- antiperovskite Ba3SnO in Pm-3m: SCAN+rVV10 volume 32.1 Å³/atom [experiment: volume 32.34 Å³/atom (diffraction)]
- mercury selenide in P3221, +1.6% [1-100] uniaxial strain: PBEsol volume 25.6 Å³/atom [experiment: unstrained HgSe (F-43m): volume 28.15 Å³/atom (diffraction)]
- TaMo2Te6 in P-6m2: vdW-DF3-opt1 volume 26.7 Å³/atom
- ordered Cd0.5Zn0.5Se0.25Te0.75 in P3m1: Stillinger-Weber (force field) volume 29.4 Å³/atom